DFT results

According to DFT (r2SCAN), hexagonal La2PtPdP2 (P-6m2) (-1% biaxial strain in the (0001) plane) has a volume of 21 Å3/atom.
At the rigid-ion Morse (force field) level, ilmenite-type calcium metastannate shows a volume of 13 Å3/atom. In experiments on it, the volume is 13.29 Å³/atom (diffraction).
At the MACE-MPA-0 (machine-learned potential) level, orthorhombic SrAgAsO4 (Cmcm) shows a volume of 16 Å3/atom.
According to DFT (PBEsol), PbO2 (C2/m) (+2% uniaxial strain along [010]) has a volume of 15 Å3/atom. Experimentally, unstrained PbO2 (P42/mnm) has a volume of 13.88 Å³/atom (diffraction).
At the DFT (PBEsol) level, orthorhombic ZrTa2C2 (Immm) shows a volume of 14 Å3/atom.
According to DFT (r2SCAN), B2 LiTl has a volume of 21 Å3/atom. When it is measured, the volume is 20.32 Å³/atom (diffraction).
At the DFT (PBEsol) level, orthorhombic Ga4As3Sb (Amm2) shows a volume of 24 Å3/atom.
According to AM05, PtTe2 (Fd-3m) has a volume of 29 Å3/atom. Experiment gives PtTe2 (P-3m1) a volume of 24.43 Å³/atom (diffraction).